Simulation summary

Task: estimate the PBE result for B2 MnZn (space group Pm-3m) (+0.8% biaxial strain in the (001) plane).
Answer: electronic density of states near the Fermi level (within about 0.4 eV) 0.607 states/eV per atom, frequency of the highest optical mode at Γ in the computed cell 238.6 cm-1, largest local magnetic moment (spin contribution) 3.320 Bohr magnetons, strain energy per atom -0.003 meV per atom and average of the two in-plane principal stresses (tension taken as positive) 0.075 GPa
In the lab, unstrained Mn0.50Zn0.50 (alloy, β1, CsCl type, Pm-3m) shows an ordered moment of 3.4 μB (for Mn, canted, total Mn moment, neutron diffraction).

Task: estimate the rev-vdW-DF2 result for Cd4SeS3 (space group P4/mmm, tetragonal).
Answer: heat of formation -0.58 eV per atom

Task: estimate the WC result for Mg2AsI (space group R3m, rhombohedral).
Answer: calculated lowest direct band-gap energy E_dir 0.638 eV

Q: What does LDA give for Li7AgO4 (space group R-3m, rhombohedral) (remark: doubtful: it includes the strain energy of another functional's geometry)?
A: The heat of formation is -1.61 eV per atom.

Task: estimate the PBE result for LuLaO3 (space group Pnma, orthorhombic).
Answer: unit cell dimension a 6.009 Å, b 8.401 Å, lattice parameter c 5.825 Å, density 8.175 g/cm^3 and mean distance to the closest neighbouring atom 2.240 Å

Task: estimate the HSE06@PBE result for GaInN2 (space group P3m1, trigonal).
Answer: calculated lowest direct band-gap energy E_dir 1.358 eV
In the lab, In0.5Ga0.5N (alloy, wurtzite, P63mc) shows a band gap of 1.75 eV (film, 295 K, optical absorption).

Q: What does PBE+U give for MnIr2Sr3O9 (space group P63mc, hexagonal)?
A: The largest local magnetic moment (spin contribution) is 4.230 Bohr magnetons.

Task: estimate the PBEsol result for Ga5PAs4 (space group R3m, rhombohedral) (ε_biax = +1.5% in the (0001) plane).
Answer: m_h* (harmonic average over directions) 0.087 m₀, strain energy per atom 4.710 meV per atom and average of the two in-plane principal stresses (tension taken as positive) 2.354 GPa

Task: estimate the rev-vdW-DF2 result for Ag2ClI (space group Amm2, orthorhombic).
Answer: V/N 24.1 A^3/atom

Task: estimate the PBE result for α-WO3 (space group P4/nmm, tetragonal).
Answer: V/N 14.3 A^3/atom
As measured, it has a volume of 13.83 Å³/atom (diffraction).

Task: estimate the MACE-MPA-0 (machine-learned potential) result for Sn2S3Te (space group Ima2, orthorhombic) (+3% [100]/[001] shear strain).
Answer: strain energy per atom 1.138 meV per atom and shearing stress 0.444 GPa

Task: estimate the PBEsol result for LiBSe2 (space group Cm, monoclinic) (external pressure of 20 GPa).
Answer: unit cell dimension a 6.498 Å, b 3.111 Å, lattice parameter c 5.792 Å, density 5.303 g/cm^3, mean distance to the closest neighbouring atom 1.998 Å and shortest Li–neighbor distance in the first coordination shell 2.349 Å